DFT results

## tetragonal MgZnO2 (#115), under 1.5 GPa
rigid-ion Morse (force field) results
atomic volume: 11.8 Å^3/atom

## WPd2 (Immm), +3% biaxial strain in the (001) plane
DFT-r2SCAN results
softest optical mode frequency at q = 0 (negative if unstable): 96.23 cm-1

## cubic MgScIrGe (#216)
PET-OMat-S (machine-learned potential) results
modulus of rigidity (Hill average): 31.62 GPa
Young's modulus E in the Hill approximation: 87.12 GPa
elastic constant C11: 126.6 GPa
elastic constant C12: 114.4 GPa
elastic constant C44: 78.58 GPa
polycrystalline Poisson's ratio ν (Hill average): 0.377

## tetragonal Ti2WAl (#123)
MS2 results
near-Fermi-level density of states (DOS, window half-width ≈ 0.2 eV): 0.584 states/eV per atom
mean Fermi velocity ⟨vF⟩: 4.035 10⁵ m/s

## tetragonal Au2AgIn2Sn (#115), (001) biaxial strain, ε = -2.25%
PET-OMAD-S (machine-learned potential) results
remark: without LO-TO splitting
highest-frequency Γ mode without LO–TO splitting: 158 cm-1

## Ir2NiCoAl4 (Cmmm)
HISS results
atomic volume: 12.3 Å^3/atom

## trigonal Ac2O3 (#164), under 8 GPa
DFT-HSE06 results
volumetric strain: -6.678 %

## Cu2InScO4 (P2/m)
DFT-r2SCAN results
atomic volume: 13.3 Å^3/atom

## BaPtSO6 (P312)
DFT-PBEsol results
heat of formation: -1.42 eV per atom

## Al4PAs2Sb (R3m)
PET-OMAD-S (machine-learned potential) results
modulus of rigidity (Hill average): 32.18 GPa
Young's modulus E in the Hill approximation: 82.79 GPa
elastic constant C11: 110.2 GPa
elastic constant C12: 43.74 GPa
elastic constant C13: 36.60 GPa
elastic constant C33: 127.8 GPa

## rhombohedral CsBrF6 (#166)
DFT-r2SCAN results
remark: without LO-TO splitting
highest-frequency Γ mode without LO–TO splitting: 559 cm-1
experiment: CsBrF6 (R-3): highest zone-centre phonon 562 cm⁻¹ (powder, Raman)

## tetragonal In3P2As (#115)
DFT-PBEsol results
heat of formation: -0.20 eV per atom

## monoclinic Cu3AgIn (#8)
DFT-PBEsol results
remark: without LO-TO splitting
highest-frequency Γ mode without LO–TO splitting: 201 cm-1

## orthorhombic CsMgAgSe2 (#67)
r2SCAN+D3(BJ) results
atomic volume: 29.5 Å^3/atom

## monoclinic Cs5H3F2 (#12), (001) biaxial strain, ε = -1.2%
DFT-PBEsol results
calculated bandgap: 2.72 eV

## tetragonal FeSi2 (#140)
BLYP+SOC results
remark: not the ground state
calculated bandgap: 0.00 eV
experiment: FeSi2 (β, Cmce): band gap 0.86 eV (77 K, indirect, optical measurements)

## cubic HfMnAuRh (#216)
PET-OMat-S (machine-learned potential) results
remark: without LO-TO splitting
highest-frequency Γ mode without LO–TO splitting: 166 cm-1

## rhombohedral Hf2V3Pt (#166)
DFT-r2SCAN results
lattice parameter a: 5.080 Å
c lattice constant: 13.09 Å
density: 12.00 g cm⁻³
avg. NN distance rNN: 2.703 Å
shortest Hf–neighbor distance in the first coordination shell: 2.983 Å
maximum first-shell Hf–neighbour separation r_max: 3.278 Å

## MgCdS2 (R3m)
DFT-PBEsol results
softest optical mode frequency at q = 0 (negative if unstable): 58.19 cm-1
average lattice thermal conductivity at 300 K: 11.97 W m⁻¹ K⁻¹
κL (⊥ c, 300 K): 13.45 W m⁻¹ K⁻¹
lattice thermal conductivity parallel to c (300 K): 9.011 W m⁻¹ K⁻¹
isotopically pure lattice thermal conductivity κ_pure at 300 K, averaged over x, y and z: 12.40 W m⁻¹ K⁻¹

## V2TaSn (Cmcm), -2.25% biaxial strain in the (001) plane
DFT-r2SCAN results
calculated bandgap: 0.00 eV

## rhombohedral MgBi2Te4 (#166)
r2SCAN+D3(BJ) results
atomic volume: 32.4 Å^3/atom

## Sr2LuSbO6 (C2/m), on the lattice of Sr2LuBiO6
DFT-HSE06 results
calculated bandgap: 4.91 eV

## tetragonal WCu4Al3 (#123)
DFT-r2SCAN results
near-Fermi-level density of states (DOS, window half-width ≈ 0.2 eV): 0.247 states/eV per atom

## orthorhombic BeHF (#24), (100) biaxial strain, ε = -2%
MS1 results
calculated minimum direct band gap: 7.191 eV

## hexagonal LaFBr2 (#194)
DFT (LDA) results
remark: without LO-TO splitting
highest-frequency Γ mode without LO–TO splitting: 329 cm-1

## Mg2SnSiN4 (I-42m), -3% uniaxial strain along [100]
DFT-r2SCAN results
calculated bandgap: 1.85 eV

## Zr2AuCu (P4/mmm)
DFT-PBEsol results
isotropic aggregate VS: 1.444 km s⁻¹
Debye temperature (elastic): 186.0 K

## LaAl3 (Pmmn)
SOGGA results
calculated bandgap: 0.00 eV

## rhombohedral GeBi2Te4 (#166), ε = +1.5% along [1-100], all other strain components zero
r2SCAN+rVV10 results
strain energy: 1.723 meV atom⁻¹
uniaxial stress (tension positive): 1.119 GPa

## tetragonal TiSiC2 (#115)
PET-OMat-S (machine-learned potential) results
atomic volume: 12.0 Å^3/atom

## Pd7In (I4/mmm)
PET-OMAD-S (machine-learned potential) results
softest optical mode frequency at q = 0 (negative if unstable): 100.1 cm-1

## rhombohedral Na2SnGeI6 (#146)
DFT-r2SCAN results
remark: doubtful: this method may have relaxed the cell to another structure than the given one
atomic volume: 40.7 Å^3/atom